Crystal & Symmetry & Case & Theory & Remark & Result & experimental value \\
\hline
spinel MnFe2O4 & Fd-3m & - & PBE+D3 & D3 may have made this false & spin moment of Mn 3.00 μB; spin moment of Fe 3.58 μB & ordered moment 4.6 μB (spinel, for Mn, 4.2 K, tetrahedral A site, neutron diffraction), ordered moment 3.78 μB (spinel, for Fe, 300 K, octahedral B site, neutron diffraction) \\
Ba3Bi2TeO9 & P-3c1 & - & MS2 & - & volume 16 Å³ per atom & volume 16.41 Å³/atom (diffraction) \\
α-tricadmium diphosphide & P42/nmc & - & MS2 & - & lattice constant a 8.749 Å; lattice constant c 12.265 Å & a = 8.75, c = 12.28 Å (Zn3P2 type) \\
lanthanum zirconium oxide pyrochlore & - & - & r²SCAN+D3 & - & elastic constant C33 285 GPa; elastic constant C44 94.8 GPa; elastic constant C66 94.8 GPa & - \\
Magnéli phase V5O9 & - & - & B3LYP & - & net magnetic moment 0.5 μB per atom & - \\
trigonal caesium antimony chloride & P321 & on the r2SCAN+rVV10 structure & G0W0 from PBE & - & calculated band gap 3.7 eV & optical gap 2.86 eV (single crystal, 295 K, UV-vis absorption edge) \\
CsCeCdSe3 & Cmcm & - & PBEsol & - & spin moment of Ce 0.97 μB & - \\
perovskite potassium trifluorocuprate(II) & I4/mcm & - & revTPSS & - & volume 14 Å³ per atom & volume 13.49 Å³/atom (diffraction) \\
scacchite (manganous chloride) & R-3m & - & HSEsol & - & formation energy -1.6 eV per atom & formation enthalpy -115.2 kcal/mol (CdCl2 type, 298 K) \\
LaIn3 & Pm-3m & - & LDA & - & formation energy -0.5 eV per atom & formation enthalpy -49.94 kcal/mol (AuCu3 type, 298 K, DTA) \\
palladium cobalt oxide delafossite & - & - & AM05 & - & elastic constant C33 562 GPa; elastic constant C44 62.0 GPa; elastic constant C66 99.9 GPa & - \\
covellite CuS & P63/mmc & - & OFR2 & - & formation energy -0.2 eV per atom & formation enthalpy -53 kJ/mol (hexagonal) \\
zinc monoxide & - & - & HSEsol & - & electronic permittivity 3.78 & electronic permittivity 3.7 \\
strontium tantalum gallium silicate & P321 & - & LDA & - & lattice constant a 8.181 Å; lattice constant c 5.015 Å & a = 8.293, c = 5.078 Å (diffraction) \\
inverse spinel triiron tetraoxide & - & - & r²SCANh & - & volume 11 Å³ per atom & volume 10.57 Å³/atom (293 K, diffraction) \\
titanium tin carbide MAX phase & - & - & HSEsol & - & volume 14 Å³ per atom & - \\